{"compound": "rhombohedral BiTe2Tl", "space_group": "R-3m, rhombohedral", "method": "PBEsol", "calculated direct gap E_g,dir [eV]": 0.220}
{"compound": "scheelite-type GeHfO4", "method": "HSE06@PBE", "calculated direct gap E_g,dir [eV]": 5.940}
{"compound": "orthorhombic MgO3Zn2(0 1 0) slab", "space_group": "Imm2, orthorhombic", "system": "19.6 Å film", "method": "r2SCAN", "calculated direct gap E_g,dir [eV]": 2.083, "lab value": "MgO3Zn2 (alloy, P63mc): band gap 3.99 eV (film, optical transmission)"}
{"compound": "alpha-Cl2Zn(1 1 0) slab", "system": "9.7 Å film", "method": "HSE06@PBE", "calculated direct gap E_g,dir [eV]": 5.286}
{"compound": "AuAlC2N4", "space_group": "C2/m", "method": "HSE06", "calculated direct gap E_g,dir [eV]": 3.876}
{"compound": "CuPt-ordered AsIn2P(11-20) slab", "system": "8.4 Å film", "method": "HSE06", "calculated direct gap E_g,dir [eV]": 1.776}
{"compound": "rhombohedral CdHgSTe(11-20) slab", "space_group": "R3m, rhombohedral", "system": "8.7 Å film", "method": "HSE06", "calculated direct gap E_g,dir [eV]": 1.704}
{"compound": "rhombohedral GaIn4Sb5(11-20) slab", "space_group": "R3m, rhombohedral", "system": "4.6 Å film", "method": "PBE", "calculated direct gap E_g,dir [eV]": 1.316, "lab value": "bulk Ga0.2In0.8Sb (alloy, F-43m): band gap 0.23 eV (polycrystal, 300 K, electrical and optical)"}
{"compound": "PbFCl-type BaClF(1 0 0) slab", "system": "4.4 Å film", "method": "PBE", "calculated direct gap E_g,dir [eV]": 5.641}
{"compound": "monoclinic Hf3S4Se2", "space_group": "C2/m, monoclinic", "system": "2D sheet, 1 layer", "method": "HSE06@PBE", "calculated direct gap E_g,dir [eV]": 1.796}
{"compound": "rhombohedral BiSbSe4Sn", "space_group": "R3m, rhombohedral", "system": "2D sheet, 1 layer", "method": "PBE0", "calculated direct gap E_g,dir [eV]": 1.700}
{"compound": "LiNH2O3", "space_group": "P21/c", "method": "rev-vdW-DF2", "calculated direct gap E_g,dir [eV]": 2.777}
{"compound": "orthorhombic As4Ga5Sb(1 0 0) slab", "space_group": "Imm2, orthorhombic", "system": "4.1 Å film", "method": "PBE0@PBE", "calculated direct gap E_g,dir [eV]": 2.741}
{"compound": "GaSb-I(1 1 0) slab", "system": "17.6 Å film", "method": "PBE", "calculated direct gap E_g,dir [eV]": 0.409, "lab value": "bulk GaSb (F-43m): band gap 0.8 eV (80 K, optical absorption edge)"}
{"compound": "monoclinic Mo2S3Te", "space_group": "Cm, monoclinic", "system": "2D sheet, 2 layers", "method": "PBE0@PBE", "calculated direct gap E_g,dir [eV]": 1.824}
{"compound": "stishovite (O2Si)", "space_group": "P4_2/mnm, tetragonal", "system": "(1 1 0) face, 14.8 Å film", "method": "HSE06@PBE", "calculated direct gap E_g,dir [eV]": 5.903, "lab value": "bulk O2Si (P42/mnm): optical gap 8.75 eV (single crystal, 290 K, optical absorption threshold)"}
{"compound": "chalcopyrite AgGaS2", "space_group": "I-42d", "system": "(110) surface, 6.0 Å film", "method": "PBE0@PBE", "calculated direct gap E_g,dir [eV]": 3.772, "lab value": "bulk AgGaS2 (chalcopyrite, I-42d): band gap 2.76 eV"}
{"compound": "Pb3SO6", "space_group": "P21/m", "system": "sheet, 2 layers", "method": "r2SCAN", "calculated direct gap E_g,dir [eV]": 3.236}
{"compound": "K2MgH2F2", "space_group": "I4/mmm", "system": "(001) surface, 13.3 Å film", "method": "HSE06@PBE", "calculated direct gap E_g,dir [eV]": 4.675}
{"compound": "In3NAs2", "space_group": "P3m1", "system": "(11-20) surface, 4.0 Å film", "method": "r2SCAN+D3(BJ)", "calculated direct gap E_g,dir [eV]": 1.810}
{"compound": "monoclinic AgAlCl4", "space_group": "C2/m, monoclinic", "method": "HSE06@PBE", "calculated direct gap E_g,dir [eV]": 4.713}
{"compound": "tetragonal BaH4Sr", "space_group": "P4/mmm, tetragonal", "method": "HSEsol", "calculated direct gap E_g,dir [eV]": 1.706}
{"compound": "monoclinic GePtS2Se2", "space_group": "P2/m, monoclinic", "system": "2D sheet, 2 layers", "method": "HSEsol", "calculated direct gap E_g,dir [eV]": 1.787}
{"compound": "orthorhombic Cd2MgS3(0 1 0) slab", "space_group": "Imm2, orthorhombic", "system": "18.4 Å film", "method": "PBEsol", "calculated direct gap E_g,dir [eV]": 1.885}
{"compound": "gray As", "space_group": "R-3m", "system": "sheet, 2 layers", "method": "LDA", "remark": "doubtful: the gap is so narrow that the bands may be crossed or inverted", "calculated direct gap E_g,dir [eV]": 0.601, "lab value": "bulk As (black arsenic, Cmce): band gap 0.3 eV (direct, bulk)"}
{"compound": "SnPbSTe", "space_group": "R3m", "system": "(11-20) surface, 4.4 Å film", "method": "HSEsol", "calculated direct gap E_g,dir [eV]": 1.923}
{"compound": "δ-GaSe", "system": "2D sheet, 3 layers", "method": "PBE+D4", "calculated direct gap E_g,dir [eV]": 1.353, "lab value": "GaSe (P63mc): band gap 3.0 eV (film, 2 layers, 77 K, scanning tunnelling spectroscopy)"}
{"compound": "tetragonal Ge(0 0 1) slab", "space_group": "P4_32_12, tetragonal", "system": "9.0 Å film, hydrogen-capped", "method": "PBEsol", "calculated direct gap E_g,dir [eV]": 1.316}
{"compound": "monoclinic SSe3Sn2", "space_group": "C2/m, monoclinic", "system": "2D sheet, 2 layers", "method": "PBE+D3(BJ)", "calculated direct gap E_g,dir [eV]": 0.785}
{"compound": "monoclinic Cu3In2O6Sc(0 1 0) slab", "space_group": "C2/m, monoclinic", "system": "9.8 Å film", "method": "r2SCAN", "calculated direct gap E_g,dir [eV]": 0.864}
{"compound": "BaAl2Te4", "space_group": "I422", "system": "(100) surface, 8.5 Å film", "method": "rev-vdW-DF2", "calculated direct gap E_g,dir [eV]": 1.994}
{"compound": "orthorhombic BeS2TeZn2(0 1 0) slab", "space_group": "Imm2, orthorhombic", "system": "3.9 Å film", "method": "PBEsol", "calculated direct gap E_g,dir [eV]": 2.147}